Formula; Symmetry; Case; measured; Theory; Remark; Result
MgLaPtIn3 intermetallic; Pmma; -4.5% (001) biaxial strain; -; rMS-RPBEl; -; density of states within about 0.4 eV of the Fermi level 0.343 states/eV per atom
Ti7As (titanium arsenide); I4/mmm; -; -; DFT (PBEsol); -; density of states within about 0.2 eV of the Fermi level 1.453 states/eV per atom
La2SbSe; Imma; -; -; SevenNet-0 (machine-learned potential); -; "transverse speed of sound in a polycrystal 1.815 km/s; elastic Debye temperature 191.2 K"
ordered Al0.5In0.5; Amm2; -; -; r2SCAN meta-GGA; doubtful: it includes the strain energy of another functional's geometry; energy relative to the Pmma order 11.88 meV/atom
Zr3NO; R-3; -; -; r2SCAN meta-GGA; -; volume 14.4 Å³ per atom
Ti2VPt intermetallic; Ama2; -; -; DFT (PBEsol); -; volume 14.7 Å³ per atom
Mo2V2STe7; P3m1; uniaxial strain ε = +1% along [0001]; -; rev-vdW-DF2; -; "lattice constant a 3.504 Å; lattice constant c 27.51 Å; density 6.922 g/cm³; mean distance to the nearest neighbour 2.662 Å; shortest distance from Mo to its first shell of neighbours 2.726 Å; longest distance from Mo to its first shell of neighbours 2.728 Å"
Cd5Hg2STe6; Cm; +2.4% (001) biaxial strain; -; PET-MAD-S 1.6+D3(BJ) (machine-learned potential); -; "energy relative to the unstrained cell 5.378 meV/atom; mean in-plane stress, positive in tension 1.080 GPa"
Ta2Se5 (tantalum selenide); Pmmn; -; -; GLLB-SC; -; mean electron effective mass 0.81 electron masses
CaPAsO6; P312; -; -; HSE06 hybrid DFT; -; calculated smallest direct gap 6.759 eV
Ta3TiCr2Pt2 intermetallic; I4mm; -; -; DFT (PBEsol); -; "density of states within about 0.2 eV of the Fermi level 0.740 states/eV per atom; shear modulus (Hill average) 61.10 GPa; Young's modulus (Hill average) 168.7 GPa; elastic constant C11 306.7 GPa; elastic constant C12 185.8 GPa; elastic constant C13 209.4 GPa"
Al3Mo5; Imm2; -; -; EAM (force field); doubtful: it relaxed to a cell whose proportions differ from the given one's by over 8%; "shear modulus (Hill average) 60.30 GPa; Young's modulus (Hill average) 160.0 GPa; Poisson's ratio (Hill average) 0.327; longitudinal speed of sound in a polycrystal 5.729 km/s; transverse speed of sound in a polycrystal 2.905 km/s; elastic Debye temperature 382.4 K"
Ni2AuIn; F-43m; -; -; MACE-MPA-0 (machine-learned potential); -; lowest optical phonon at the zone centre (negative if imaginary) 97.86 cm⁻¹
SnO2 (tin oxide); Fd-3m; uniaxial strain ε = -1.2% along [110]; unstrained SnO2 (tetragonal, hexagonal or orthorhombic): density = 6.95 g/cm³; HSE06 hybrid DFT; -; "density 5.657 g/cm³; mean distance to the nearest neighbour 2.085 Å; shortest distance from O to its first shell of neighbours 2.082 Å; longest distance from O to its first shell of neighbours 2.094 Å; mean transverse strain 0.280 %"
NbV5C3 (niobium vanadium carbide); P31m; -; -; HSE06 hybrid DFT; -; calculated band gap 0.00 eV
Sn3Ge12Pb; P3m1; -; -; DFT (PBEsol); -; formation energy 0.10 eV per atom
Co7Al intermetallic; Fm-3m; -; -; SevenNet-0 (machine-learned potential); -; formation energy -0.13 eV per atom
Mg2ZrTiO6; R3; +2% biaxial strain in the (11-20) plane; -; r2SCAN meta-GGA; -; "onset of strong absorption (10 per μm) 4.170 eV; reflectance at 589 nm 13.93 %; refractive index at 589 nm 2.191; extinction coefficient at 589 nm 0.000; refractive index at 193 nm 2.287; extinction coefficient at 193 nm 1.146"
Hf3Zr2CrN6 (hafnium zirconium chromium nitride); P2/m; uniaxial strain ε = +2% along [100]; -; DFT (PBEsol); -; calculated band gap 0.00 eV
Li; I4/mmm; -; "Li (Im-3m): shear modulus = 4 GPa (298 K, Hill average of elastic constants measured by nanoindentation); Li (phase not stated): Young's modulus = 11.5 GPa (83 K, low reliability)"; rev-vdW-DF2; -; "density of states within about 0.2 eV of the Fermi level 0.498 states/eV per atom; mean Fermi velocity 7.947 10⁵ m/s; shear modulus (Hill average) 5.85 GPa; Young's modulus (Hill average) 15.38 GPa; elastic constant C11 26.38 GPa; elastic constant C12 2.69 GPa"
In4Al2Sb3As3; P-4m2; -; -; r2SCAN meta-GGA; doubtful; extinction coefficient at 589 nm 0.831
IrTe6Br3; R-3c; uniaxial [0001] strain of +1.5%, laterally clamped; -; r2SCAN+rVV10; -; calculated smallest direct gap 1.370 eV
AgHF2; P63/mmc; -; -; MS1; -; volume 14.5 Å³ per atom
ordered TiSi0.5Ge0.5; C2/m; +0.5% (100) biaxial strain; -; PET-OMat-S (machine-learned potential); -; "energy relative to the unstrained cell 0.347 meV/atom; mean in-plane stress, positive in tension 0.649 GPa"